Calculated properties

At the DFT-HSE06 level, Al3PAs2 in I-4m2 shows a volume of 22.0 Å³/atom. According to HSE06+D3, gold trichloride (AuCl3) in P21/c (-1% [100] uniaxial strain) has a volume of 28.3 Å³/atom. As measured, unstrained AuCl3 (P21/c) has a volume of 26.81 Å³/atom (diffraction). According to MACE-MPA-0 (machine-learned potential), K2O in Pnma has a volume of 21.8 Å³/atom. Measurements on K2O (Fm-3m) find a volume of 22.22 Å³/atom (diffraction). According to DFT-PBEsol, Co3SnZn2 in P-3m1 has a volume of 12.4 Å³/atom.